Computed values

Formula & Space group & System & Theory & B$_{0}$ [GPa] & lab value \\
\hline
TiPdSi & F$\bar{4}$3m & - & r2SCAN & 158 & - \\
Re$_{2}$MoO$_{9}$ & P4/mmm & - & MACE-MPA-0 (machine-learned potential) & 207 & - \\
CdHgS$_{2}$ & P$\bar{4}$m2 & on the lattice of CdHgSe2 & PET-OMat-S (machine-learned potential) & 25 & - \\
hcp silver & - & - & PBEsol & 117 & Ag (Fm-3m): bulk modulus = 103.8 GPa (300 K, adiabatic) \\
TiFe$_{5}$Co$_{6}$ & P2/m & - & EAM (force field) & 183 & - \\
B1 aluminum nitride & - & - & PBE & 253 & bulk modulus = 221 GPa (rocksalt) \\
Pb$_{2}$GaSbO$_{6}$ & P4/mmm & - & PET-OMat-S (machine-learned potential) & 143 & - \\
hcp palladium & - & - & r2SCAN & 184 & Pd (fcc, Fm-3m): bulk modulus = 180.8 GPa \\